According to HSE06@PBE, Zn7MgO8 (space group #8) (-1.6% isotropic strain within the (100) plane) has a theoretical band gap of 2.85 eV.
At the HSE06 level, Ni2Fe2Co2Pd (space group Pm) (Pm order with 42% unlike pairs) shows a theoretical band gap of 0.00 eV.
At the HSE06+D3(BJ) level, C14H18Br2N2Pd (space group #2) shows a theoretical band gap of 3.70 eV.
At the PBEsol+SOC level, CuScGe (space group #194) shows a theoretical band gap of 0.00 eV.
At the rSCAN level, Be2Ge (space group #225) shows a theoretical band gap of 0.00 eV.
At the LAK level, Cd3Se2Te (space group P2/m) shows a theoretical band gap of 0.00 eV.
At the PBEsol level, YKS2 (space group #166) shows a theoretical band gap of 2.17 eV. As measured, YKS2 (R-3m) has an optical gap of 4.01 eV (at room temperature, from photoluminescence excitation spectra, on an Eu-doped single crystal).
According to r2SCAN-L, Zr8C4O (space group P-4m2) (+1% biaxial strain in the (001) plane) has a theoretical band gap of 0.00 eV.
According to HSE06, CdMgTeSe (space group #123) has a theoretical band gap of 0.00 eV.
At the HSE06 level, Fr2HfCl6 (space group P-3m1) shows a theoretical band gap of 5.61 eV.
According to HSE06, NaH6PO6 (space group #19) (external pressure of 7.5 GPa) has a theoretical band gap of 7.98 eV.
According to BEEF-vdW, monoclinic VTe2 (+1% isotropic strain within the (010) plane) has a theoretical band gap of 0.00 eV.
At the DD-r2SCANH level, C7H9N (space group #43) (external pressure of 1.5 GPa) shows a theoretical band gap of 6.89 eV.
At the LDA level, Cu2BaO2 (space group #141) shows a theoretical band gap of 1.29 eV.
At the HSE06 level, Al5AuMoW (space group #25) shows a theoretical band gap of 0.00 eV.
At the HSE06+D3(BJ) level, P2SeS2O2 (space group #15) shows a theoretical band gap of 0.00 eV.